## Mg2TiGeO6 (space group R3), (0001) in-plane biaxial strain of +1.6%
rigid-ion Morse (force field) results
strain energy: 6.908 meV/atom
average in-plane stress (tensile positive): 6.604 GPa

## AgSbF2Br2 (space group P4mm), (001) in-plane biaxial strain of +1%
rev-vdW-DF2 results
density of states within about 0.2 eV of the Fermi energy: 0.062 states/eV per atom

## MgZn3Se4 (space group R3m)
PBEsol results
volumetric mass density: 4.773 g/cm^3
mean nearest-neighbor separation: 2.454 Å
cell parameter a: 4.034 Å
c-axis length: 39.73 Å
average distance from the Se site to its 4 nearest neighbors: 2.475 Å

## Cd3F2Br4 (space group I4/mmm)
r²SCAN results
remark: without LO-TO splitting
ω_max(Γ): 495 cm-1

## LuBiAl2O6 (space group P4/mmm)
r²SCAN results
theoretical VBM–CBM gap: 3.00 eV

## CsSr2AsI2 (space group P-6m2)
PBE results
remark: doubtful: it includes the strain energy of another functional's geometry
ΔE_f: -1.43 eV/atom

## Cu8O2SeS (space group F-43m), (001) in-plane biaxial strain of -3%
rev-vdW-DF2 results
hole effective mass m_h* harmonically averaged over directions: 0.362 mₑ

## GeSi9 (space group Cm), +2% uniaxial strain along [010]
GFN1-xTB (tight binding) results
hole effective mass m_h* harmonically averaged over directions: 0.286 mₑ
strain energy: 3.231 meV/atom
applied uniaxial stress (σ > 0 for tension): 2.301 GPa

## Ga5AlAs6 (space group Cm), (001) in-plane biaxial strain of +0.5%
PBE results
remark: doubtful: the gap is so narrow that the bands may be inverted
hole effective mass m_h* harmonically averaged over directions: 0.064 mₑ

## Zr4PtZn (space group C2/m)
LDA results
density of states within about 0.2 eV of the Fermi energy: 0.700 states/eV per atom

## K3TaNb2O9 (space group Amm2), (100) in-plane biaxial strain of +4.5%
PBE0@PBE results
theoretical VBM–CBM gap: 5.22 eV

## Sr3HfSnO7 (space group I4mm)
SevenNet-l3i5 (machine-learned potential) results
remark: without LO-TO splitting
ω_max(Γ): 691 cm-1

## antiperovskite Cr3GaN
PBEsol results
mean atomic volume: 10.8 A^3/atom

## LiCuO (space group Cmcm)
PBE results
ΔE_f: -1.13 eV/atom
experimental value: LiCuO (I4/mmm): formation enthalpy = -391.1 kJ/mol, or -1.351 eV/atom (powder, 298 K, HCl solution calorimetry at room temperature)

## BiSbSeTe2 (space group R3m)
PET-MAD-S 1.6+D3(BJ) (machine-learned potential) results
mean atomic volume: 31.7 A^3/atom

## Pd5In3 (space group Pbam), (010) in-plane biaxial strain of +1%
PBE results
cell parameter a: 5.807 Å
lattice parameter b: 11.21 Å
c-axis length: 4.287 Å
volumetric mass density: 10.43 g/cm^3
mean nearest-neighbor separation: 2.770 Å
shortest Pd–neighbor distance in the first coordination shell: 2.729 Å
experimental value: Pd5In3 (Pbam): a = 5.6, b = 11.02, c = 4.239 Å (diffraction, on the paper's own axes)

## ilmenite-type ZnSiO3 (space group R-3)
PET-OMat-S (machine-learned potential) results
mean atomic volume: 9.3 A^3/atom
experimental value: ZnSiO3 (C2/c): volume = 11.05 Å³/atom (diffraction)

## Pb2SnTiO6 (space group P4/mmm)
PBEsol results
mean atomic volume: 12.8 A^3/atom

## La5Pb3 (space group P6_3/mcm)
revPBE results
mean atomic volume: 36.7 A^3/atom

## smithsonite (ZnCO3), at 15 gigapascals
PBEsol results
remark: without LO-TO splitting
ω_max(Γ): 1470 cm-1
experimental value: ZnCO3 (R-3c) at ambient pressure: highest zone-centre phonon = 1408 cm⁻¹ (powder, Raman)

## YCo4Al8 (space group I4/mmm)
PBEsol results
volumetric mass density: 4.947 g/cm^3
mean nearest-neighbor separation: 2.539 Å
cell parameter a: 8.472 Å
c-axis length: 5.055 Å
average distance from the Co site to its 10 nearest neighbors: 2.528 Å

## Al4PAs3 (space group Amm2)
PBEsol results
remark: doubtful
mean electronic dielectric constant ε_∞: 9.188
polarization-averaged long-wavelength refractive index: 3.031

## orthorhombic TiNiSi (space group Pnma), -2% biaxial strain in the (001) plane
r²SCAN results
density of states within about 0.4 eV of the Fermi energy: 0.460 states/eV per atom

## HgZnTe2 (space group P3m1)
PBEsol results
volumetric mass density: 6.911 g/cm^3
mean nearest-neighbor separation: 2.703 Å
cell parameter a: 4.447 Å
c-axis length: 21.93 Å
average distance from the Hg site to its 4 nearest neighbors: 2.791 Å